{"compound": "hexagonal vanadium diselenide", "space_group": "P6₃/mmc, hexagonal", "system": "on the lattice of VS2", "method": "BEEF-vdW", "net spin moment [μ_B/atom]": 0.30}
{"compound": "monoclinic Pb₃SnTe₄", "space_group": "C2/m, monoclinic", "method": "hybrid DFT (HSE06)", "mean atomic volume [Å3/atom]": 34.0}
{"compound": "monoclinic Sr₂PbSnO₆", "space_group": "P2₁/c, monoclinic", "system": "at 8 GPa", "method": "DFT (r2SCAN)", "mean atomic volume [Å3/atom]": 13.3}
{"compound": "tetragonal bismuth oxyselenide", "space_group": "I4/mmm, tetragonal", "measured": "volume = 18.49 Å³/atom (diffraction)", "method": "hybrid DFT (HSE06)", "mean atomic volume [Å3/atom]": 18.4}
{"compound": "tetragonal BeZn₄Se₅", "space_group": "I-4m2, tetragonal", "method": "DFT (r2SCAN)", "lattice parameter a [Å]": 3.926, "c [Å]": 27.99, "ρ [g/cc]": 5.121, "mean NN distance [Å]": 2.397}
{"compound": "SrS2", "space_group": "Immm", "method": "SevenNet-l3i5 (machine-learned potential)", "mean atomic volume [Å3/atom]": 26.7}
{"compound": "PbGe2Te3", "space_group": "Cm", "method": "mBJ", "computed minimum direct energy gap [eV]": 1.111}
{"compound": "monoclinic BiInSe₃", "space_group": "P2₁/m, monoclinic", "method": "DFT (r2SCAN)", "average electron effective mass [m0]": 0.14}